trigonal HgSiCS [#156]
functional: PBEsol
formation energy: 0.21 eV per atom

trigonal TiTaSnS6 [#156], at 4 GPa
functional: PBE+D3(BJ)
lattice constant a: 3.408 Å
lattice constant c: 16.33 Å
density: 5.457 g/cm³
mean distance to the nearest neighbour: 2.463 Å
mean distance from the Ti site to its 6 nearest neighbours: 2.412 Å

trigonal Hf2S3Se [#156]
functional: PBE
hole mass (harmonic mean over directions): 0.300 m_e

monoclinic Al4SbPAs2 [#6], -0.75% uniaxial strain along [001]
functional: PBEsol
remark: without LO-TO splitting
highest zone-center phonon frequency: 405 cm⁻¹

HfTiO4 [Pmn21]
functional: PBE
longest distance from O to its first shell of neighbours: 2.092 Å

trigonal Na2PdC2 [#164]
functional: LDA
theoretical band gap: 0.67 eV
observed: smallest direct gap 2.09 eV (powder, diffuse reflectance)

tetragonal BaCaZr2O6 [#123]
functional: r²SCAN
volume: 14.4 Å³ per atom

tetragonal YVAs2 [#123], +1.5% biaxial strain in the (001) plane
functional: PBEsol
strain normal to the (001) plane: -0.291 %